Task: estimate the DFT (r2SCAN) result for SiS₂ (space group P4₂/mnm).
Answer: average volume per atom 17.7 Å^3/atom
Experimentally, SiS2 (I-42d) has a volume of 21.34 Å³/atom (diffraction).

Task: estimate the SevenNet-l3i5 (machine-learned potential) result for RuIn₃ (space group P4₂/mnm) (+3% [110] uniaxial strain).
Answer: average volume per atom 23.3 Å^3/atom

Task: estimate the PET-OMAD-S (machine-learned potential) result for Al₄GaP₄Sb (space group Cm) (under biaxial strain of -4.5% in the (001) plane).
Answer: average volume per atom 20.8 Å^3/atom

Q: What does PBE+D3(BJ) give for W₂Se₃Te (space group Imm2) (under biaxial strain of -3.6% in the (010) plane)?
A: The average volume per atom is 19.9 Å^3/atom.

Task: estimate the DFT (PBEsol) result for Hf₂CoNiSi₂ (space group R3m) (+0.5% [0001] uniaxial strain).
Answer: average volume per atom 15.7 Å^3/atom

Q: What does DFT (PBE) give for Mg2CdSbCl3 (space group P4/mmm)?
A: The average volume per atom is 25.4 Å^3/atom.

Q: What does WC give for altaite (PbTe)?
A: The average volume per atom is 33.3 Å^3/atom.
In the lab, PbTe (Fm-3m) shows a volume of 33.90 Å³/atom (diffraction).

Task: estimate the DFT (r2SCAN) result for In₆N₅P (space group P3m1).
Answer: average volume per atom 17.1 Å^3/atom

Task: estimate the PET-OMat-S (machine-learned potential) result for HgZnS₂ (space group P3m1) (at a pressure of 3 GPa).
Answer: average volume per atom 22.3 Å^3/atom

Q: What does PET-OMat-S (machine-learned potential) give for PbCdS₂ (space group R3m)?
A: The average volume per atom is 30.8 Å^3/atom.

Task: estimate the DFT (PBEsol) result for BaSnNb₂O₆ (space group P4/mmm) (under biaxial strain of -2% in the (001) plane).
Answer: average volume per atom 12.9 Å^3/atom

Task: estimate the DFT (PBE) result for HoCo₄Sn₁₂ (space group Im3̄).
Answer: average volume per atom 23.1 Å^3/atom

Task: estimate the DFT (PBEsol) result for In₂PSb (space group R3m) (under biaxial strain of +1.6% in the (112̄0) plane).
Answer: average volume per atom 30.5 Å^3/atom

Task: estimate the PET-OMat-S (machine-learned potential) result for HfSnO₄ (space group Cmmm) (under biaxial strain of +2% in the (001) plane).
Answer: average volume per atom 13.0 Å^3/atom

Task: estimate the AM05 result for Mg₂Zn₃S₅ (space group R3m).
Answer: average volume per atom 21.2 Å^3/atom

Task: estimate the DFT (PBE) result for rutile-type ZrO₂.
Answer: average volume per atom 13.0 Å^3/atom
When ZrO2 (P21/c) is measured, the volume is 11.74 Å³/atom (diffraction).

Task: estimate the PET-OMat-S (machine-learned potential) result for SnSi3C2Ge2 (space group Cm) (+1% uniaxial strain along [100]).
Answer: average volume per atom 17.1 Å^3/atom

Q: What does SevenNet-l3i5+D3(BJ) (machine-learned potential) give for AgH₄InO₄ (space group P2/m)?
A: The average volume per atom is 10.1 Å^3/atom.

Task: estimate the MACE-MPA-0 (machine-learned potential) result for Fe₇Ni (space group Im3̄m) (+1.5% [110] uniaxial strain).
Answer: average volume per atom 11.9 Å^3/atom

Task: estimate the PET-OMat-S (machine-learned potential) result for SrTiNi₂Sb₂ (space group R3m).
Answer: average volume per atom 21.6 Å^3/atom

Q: What does DFT (PBEsol) give for InGa₂Al₂N₅ (space group R3m) (under biaxial strain of -2.4% in the (112̄0) plane)?
A: The average volume per atom is 11.4 Å^3/atom.

Task: estimate the DFT (PBE) result for Al₂Cu (space group I4/mmm) (+2% [100] uniaxial strain).
Answer: average volume per atom 14.8 Å^3/atom
In experiments on unstrained Al2Cu (I4/mcm), the volume is 14.96 Å³/atom (diffraction).

Task: estimate the DFT (PBE) result for L12 ZrAl3 (space group Pm-3m).
Answer: average volume per atom 17.3 Å^3/atom
In experiments on ZrAl3 (I4/mmm), the volume is 17.34 Å³/atom (diffraction).

Q: What does DFT (r2SCAN) give for bcc W?
A: The average volume per atom is 16.0 Å^3/atom.
Experimentally, it has a volume of 15.85 Å³/atom (298 K, diffraction).